First-principles data

- ZrSeTe (space group I212121): HSE06 average volume per atom 38.8 Å³ per atom
- C16H11BrO (space group P2_1/c, monoclinic), at 3 gigapascals: rVV10 (remark: doubtful: the cell isn't fully relaxed) average volume per atom 9.0 Å³ per atom; vs experimental value: C16H11BrO (P21/c) at ambient pressure: volume = 10.64 Å³/atom (153 K, diffraction)
- NaAgBaFeV2O8 (space group P3m1, trigonal): PBEsol average volume per atom 12.6 Å³ per atom
- Nb-Au-Cd compound Nb2Au4Cd3 (space group P-3m1, trigonal): PET-MAD-S 1.6 (machine-learned potential) average volume per atom 18.4 Å³ per atom
- Li2CaPbCl6 (lithium calcium lead chloride) (space group R3, rhombohedral), +1.5% axial strain in the [0001] direction: PET-OMAD-S (machine-learned potential) average volume per atom 23.6 Å³ per atom
- C4HN5 (space group P2_1/c, monoclinic), +0.5% axial strain in the [100] direction: r²SCAN+D3(BJ)-ATM average volume per atom 12.4 Å³ per atom; vs experimental value: unstrained C4HN5 (P21/c): volume = 12.72 Å³/atom (200 K, diffraction)
- Ca2Fe2Pb2C (calcium iron lead carbide) (space group C2/m, monoclinic), under biaxial strain of -4.5% in the (001) plane: r2SCAN average volume per atom 19.4 Å³ per atom
- PbSnTe2 (lead tin telluride) (space group P4/mmm, tetragonal): r2SCAN average volume per atom 33.7 Å³ per atom